fergusonite HoNbO4: calculated and measured properties

Highest zone-center phonon (calculated without LO-TO splitting)
- calculated, r²SCAN: 813 cm⁻¹
- measured: 814 cm⁻¹ (fergusonite, monoclinic, powder, Raman)

Bulk modulus
- calculated, r2SCAN+rVV10: 165 GPa
- calculated, r²SCAN: 159 GPa
- measured: 185 GPa (fergusonite, monoclinic, 300 K, high-pressure powder XRD)